V$_2$MnBe$_2$O$_6$ (Pnnm) by PBE+U -> volume per atom 10.0 Å³ per atom
ordered Ga$_{0.5}$Al$_{0.5}$P (P3m1), -2% axial strain in the [11$\bar{2}$0] direction by GGA-PBEsol -> cell parameter a 3.847 Å, lattice constant c 6.353 Å, ρ 3.280 g cm⁻³, mean NN distance 2.346 Å, minimum first-shell coordination distance d$_{min}$ of Ga 2.345 Å, longest Ga bond length in the first coordination shell 2.362 Å
ordered BeSn$_{0.5}$Si$_{0.5}$N$_2$ (Aem2) by vdW-DF -> computed band gap 2.96 eV
MoTaSe$_2$Te$_2$ (P3m1) by r2SCAN+rVV10 -> volume per atom 24.1 Å³ per atom
cubic BaBiO3 (Fm-3m) by rev-vdW-DF2 (remark: doubtful: it includes the strain energy of another functional's geometry) -> ΔE (vs. C2/m phase) 31.21 meV/atom
LiMgAs (P4/nmm) by GGA-PBEsol -> bulk modulus K 53 GPa
VTaC$_2$ (P4/mmm) by GGA-PBEsol -> mean NN distance 2.148 Å, cell parameter a 3.050 Å, lattice constant c 4.296 Å, avg. NN distance at the V site (6 neighbors) 2.154 Å
InLi$_3$ (Pm$\bar{3}$m) by SevenNet-0 (machine-learned potential) -> softest optical mode frequency at q = 0 (negative if unstable) 188.6 1/cm
PtSbTe$_3$ (R$\bar{3}$m) by rev-vdW-DF2 (remark: doubtful) -> lattice constant c 57.32 Å
cubic BP, -3% strain along [110], no Poisson relaxation by CHGNet 0.3.0 (machine-learned potential) -> softest optical mode frequency at q = 0 (negative if unstable) 553.3 1/cm
ordered PbSe$_{0.5}$Te$_{0.5}$ (Cm) by rVV10 -> computed band gap 0.60 eV [experimental value: PbSe0.5Te0.5 (alloy, Fm-3m): band gap = 0.3 eV (300 K, optical gap)]
HfSSe (R3m) by PBE+D3(BJ) -> ρ 7.077 g cm⁻³, mean NN distance 2.595 Å, cell parameter a 3.562 Å, lattice constant c 18.55 Å, avg. NN distance at the Hf site (6 neighbors) 2.620 Å
ordered Ge$_{2.5}$Sn$_{0.5}$N$_4$ (I$\bar{4}$) by HSE06@PBE -> computed band gap 2.94 eV
HfGe$_2$SiO$_8$ (P2) by GGA-PBE (remark: doubtful) -> direction-averaged hole mass m$_h$ (harmonic mean) 1.623 mₑ
Si$_3$Ge$_2$Sn (P3m1) by GFN1-xTB (tight binding) (remark: without LO-TO splitting) -> highest phonon wavenumber at q = 0 (without LO–TO splitting) 413 1/cm
Cu$_5$Ag$_3$O$_4$ (C2) by GGA-PBEsol -> volume per atom 14.4 Å³ per atom
WMoO6 (P4212) by DFT-LDA -> softest optical mode frequency at q = 0 (negative if unstable) -237.1 1/cm
NbNaO$_3$ (Amm2) by HSE06 hybrid DFT -> computed band gap 3.49 eV [experimental value: NbNaO3 (Pbcm): band gap = 3.4 eV (photoconductivity)]
MoW$_2$S$_5$Se, 2D sheet, -0.5% uniaxial strain along the shortest lattice vector by GGA-PBEsol -> in-plane lateral strain 0.105 %
Te-I, under biaxial strain of +3.6% in the (0001) plane, other dimensions fixed by PBE+D3(BJ) (remark: without LO-TO splitting) -> highest phonon wavenumber at q = 0 (without LO–TO splitting) 128 1/cm [experimental value: unstrained Te (P3221): highest zone-centre phonon = 141 cm⁻¹ (Raman at room temperature)]
ordered Ba$_2$ZnAs$_{0.5}$P$_{0.5}$Bi (Cm) by GGA-PBEsol -> computed min. direct gap 0.317 eV
MgCaB$_8$ (Pmn2$_1$) by RPBE (remark: doubtful: it includes the strain energy of another functional's geometry) -> heat of formation -0.20 eV/atom
ReTaSe$_4$ (P$\bar{6}$m2), under 2 GPa pressure by PBE+D3(BJ) -> volume per atom 19.6 Å³ per atom
C40 VGe$_2$ by MACE-MPA-0 (machine-learned potential) -> heat of formation -0.16 eV/atom
ordered Ga$_{0.5}$Al$_{0.5}$Sb (P$\bar{4}$m2) by WC -> elastic stiffness coefficient c$_{13}$ 39.84 GPa, elastic stiffness coefficient c$_{33}$ 81.37 GPa, elastic stiffness coefficient c$_{44}$ 37.96 GPa, VRH Poisson's ratio 0.265, Vickers hardness (empirical model) 4.538 GPa, isotropic aggregate V$_P$ 4.379 km s⁻¹ [experimental value: Ga0.5Al0.5Sb (alloy, F-43m): Knoop hardness = 335 kgf/mm² (polycrystal)]
Ti$_2$HfC$_3$ (P$\bar{3}$m1) by WC -> near-Fermi-level density of states (DOS, window half-width ≈ 0.2 eV) 0.151 states/eV per atom
Hf$_2$CaSr$_2$O$_7$ (I4mm) by r2SCAN meta-GGA -> computed min. direct gap 4.443 eV
pyrochlore Ti$_2$Lu$_2$O$_7$, under biaxial strain of -3% in the (001) plane, other dimensions fixed by GGA-PBEsol -> mean NN distance 1.963 Å, minimum first-shell coordination distance d$_{min}$ of Lu 2.105 Å, longest Lu bond length in the first coordination shell 2.346 Å
B2 NaCl by DFT-LDA -> volume per atom 19.2 Å³ per atom [experimental value: NaCl (Fm-3m): volume = 21.99 Å³/atom (293 K, diffraction)]
Al$_2$RhRu (P4/mmm) by DFT-LDA -> heat of formation -0.92 eV/atom
Al2ZrO5 (Cmcm) by r2SCAN meta-GGA -> direction-averaged hole mass m$_h$ (harmonic mean) 1.183 mₑ
Cd$_3$TeS$_2$ (Cmc2$_1$), +3.6% axial strain in the [100] direction by r2SCAN meta-GGA -> volume per atom 28.6 Å³ per atom